Simulation summary

In experiments on Cu3KS2 (C2/m), the band gap is 1.46 eV (powder, UV-vis absorption). Cu3KS2 (C2/m) was studied in an optimally tuned hybrid with spin-orbit coupling, where its theoretical band gap Eg equals 1.78 eV.
SrGeTeO6 (P312) was studied in HSE, where its theoretical band gap Eg equals 5.19 eV.